## PtAl2 (I4/mmm)
PBE results
E_f: -0.72 eV per atom
measured: PtAl2 (Fm-3m): formation enthalpy -252 kJ/mol (quoted from the de Boer and Pretorius compilations)

## Mg3Au (P63/mmc)
PBE results
E_f: -0.37 eV per atom

## CuAg2TeS3I (Cm)
PBE results
E_f: -0.10 eV per atom

## In2Al2SbPAs2 (P1, No. 1), P1-ordered, unlike-pair fraction 56%
LDA results
remark: doubtful: it includes the strain energy of another functional's geometry
E_f: -0.28 eV per atom